First-principles data

crystal, space group, case, expt., theory, remark, computed VBM–CBM gap [eV]
stannite CuZn2GaSe4, No. 121, -, -, HSE, -, 1.76
RaAg2GeS4, No. 23, -, -, HSE, -, 1.77
Sr7Ge2S6, No. 42, -, -, HSE, -, 2.30
Zn2InGa2As3Te2, No. 5, -, -, r²SCAN+rVV10, -, 0.99
PbTcO3, P31c, -, -, r²SCAN, -, 1.37
PrAg16Ga8Al7Se32, P-4, -, -, HSEsol, 4f levels left out, 1.81
FeAlN, No. 123, -, -, r²SCAN, -, 0.00
CdZnSeS, No. 160, -, "Cd0.5Zn0.5S0.5Se0.5 (wurtzite, P63mc): band gap = 2.43 eV (film, 300 K, optical transmission)", G0W0 with spin-orbit coupling, -, 1.85
Nb7N9, No. 152, -, -, r²SCAN, -, 0.55
GdGe39SbTe8Se31, No. 1, -, -, HSE, -, 1.08
Mn2AlSi2, C2/m, -, -, r²SCAN, -, 0.00
Al2HfO5, No. 55, -, -, HSE, -, 5.19
KY3H4F6, No. 225, -, -, HSE, -, 4.40
BeF2, No. 63, -, -, HSE, -, 10.17
chalcopyrite BeSnAs2, -, -, -, G0W0 with spin-orbit coupling, -, 1.41
In2GaAs3, No. 44, start: r²SCAN, -, GW (G0W0@r²SCAN), -, 0.49
Lu2SiO5, P21/c, -, Lu2SiO5 (C2/c): optical gap = 6.6 eV (8 K), HSE, -, 6.42
CsKIn2F6, No. 11, -, -, HSE, -, 4.38
Na2Mo3O10, No. 15, -, -, HSE, -, 4.67
GdZr6WO16, No. 97, -, -, HSEsol, -, 2.32
Ir9Pt12Cu2Zn4, No. 162, -, -, LDA, -, 0.00
CeY11Co35GaB24, No. 38, -, -, r²SCAN, -, 0.00
PdPt2Au2, No. 12, -, -, r²SCAN, -, 0.00
BaAc2S4, No. 122, -, -, HSE, -, 3.35
GdZn2CoN16H32Cl8, P2/m, -, -, HSE, -, 1.25
Cs3Al11O18, No. 11, -, -, HSE, -, 5.06
Mg3HgS2Br4, No. 12, -, -, HSE, -, 4.07
Y2W3O12, No. 198, -, -, HSE, -, 6.30
PdGaGe, F-43m, -, -, r²SCAN, -, 0.00
HgTe2, No. 154, -, -, HSE, -, 1.39
olivine-type Mg2SiS4, -, -, -, r²SCAN+rVV10, -, 3.41
BiHf8Zr7O32, Cm, -, -, HSE, -, 2.63